Calculated properties

## Sb2O3 (space group Pmmn)
optB88-vdW results
volume: 17 Å³/atom
expt.: Sb2O3 (Fd-3m): volume = 17.17 Å³/atom (diffraction)

## KTlO (space group C2/m), uniaxial strain ∥ [010]: -3.6%, transverse dimensions constant
TASK results
mean electron effective mass: 0.51 m_e

## AuAg2In4 (space group C2/m)
HSE12s results
volume: 23 Å³/atom

## Ta2CrGe3C6 (space group P3m1)
DFT (PBEsol) results
transverse speed of sound in a polycrystal: 3.349 km/s
elastic Debye temperature: 481.1 K